Ir2ZrAl (I4/mmm) by r2SCAN meta-GGA → cell volume per atom 16 Å³ per atom
Y6Pd2Ga (Immm) by r2SCAN meta-GGA → cell volume per atom 26 Å³ per atom
BaFe2In9 (P6/mmm) by r2SCAN meta-GGA → cell volume per atom 24 Å³ per atom
Cs7Ni4F15 (P21/c) by r2SCAN+U → cell volume per atom 19 Å³ per atom
C18H10Cl2 (P-1) by r2SCAN+rVV10 → cell volume per atom 10 Å³ per atom; vs experiment: volume = 10.80 Å³/atom (293 K, diffraction)
K3Pb2PaTe6 (C2/m) by r2SCAN+rVV10 → cell volume per atom 37 Å³ per atom
BaPu2F8 (P-1) by r2SCAN+U → cell volume per atom 15 Å³ per atom
In2AlF5 (Cmcm) by r2SCAN+rVV10 → cell volume per atom 18 Å³ per atom
Ca3Au4In2 (C2/m) by r2SCAN meta-GGA → cell volume per atom 24 Å³ per atom
NiGa2Al6 (P-62m) by r2SCAN meta-GGA → cell volume per atom 16 Å³ per atom
SmPdTl (P-62m) by r2SCAN meta-GGA → cell volume per atom 23 Å³ per atom; vs experiment: volume = 22.42 Å³/atom (diffraction)
CaLaSn4 (Cmcm) by r2SCAN meta-GGA → cell volume per atom 29 Å³ per atom
NaNpGeO5 (C2/c) by r2SCAN meta-GGA → cell volume per atom 15 Å³ per atom
Ca2ZnSbAs (P21/m) by r2SCAN+rVV10 → cell volume per atom 27 Å³ per atom
Cs4PtH6 (Im-3m) by r2SCAN+rVV10 → cell volume per atom 31 Å³ per atom
SrPt(PO4)2 (C2/m) by r2SCAN meta-GGA → cell volume per atom 13 Å³ per atom
Ag2CuCl6 (P21/c) by r2SCAN+U+rVV10 → cell volume per atom 22 Å³ per atom
Sr3In2Sn4 (C2/m) by r2SCAN meta-GGA → cell volume per atom 33 Å³ per atom
BaRhPF (P4/nmm) by r2SCAN meta-GGA → cell volume per atom 20 Å³ per atom
Mg3Pt12Si (P4/mmm) by r2SCAN meta-GGA → cell volume per atom 15 Å³ per atom
Hf3Pd12In (P4/mmm) by r2SCAN meta-GGA → cell volume per atom 16 Å³ per atom
Sr2Cu2Au (C2/m) by r2SCAN meta-GGA → cell volume per atom 26 Å³ per atom
Rb3DyV2O8 (P-3m1) by r2SCAN meta-GGA → cell volume per atom 17 Å³ per atom
Li3TiF6 (C2/c) by r2SCAN+U → cell volume per atom 10 Å³ per atom